DFT results

[PBE+D3(BJ)] HAlO2 [Pmn2_1], +1.5% biaxial strain in the (001) plane: cell volume per atom = 7 Å³/atom [expt.: unstrained HAlO2 (Pmn21): volume 7.05 Å³/atom (diffraction)]
[DFT-PBE] NbSiAs [P4/nmm], +1% biaxial strain in the (001) plane: cell volume per atom = 17 Å³/atom [expt.: unstrained NbSiAs (P4/nmm): volume 16.04 Å³/atom (diffraction)]
[PET-OMat-S (machine-learned potential)] fluorite-type CoSi2 [Fm-3m], at 8 GPa: cell volume per atom = 12 Å³/atom [expt.: CoSi2 (Fm-3m) at ambient pressure: volume 12.87 Å³/atom (diffraction)]
[PET-MAD-S 1.6 (machine-learned potential)] ScInN2 [R3m], at 10 GPa: cell volume per atom = 14 Å³/atom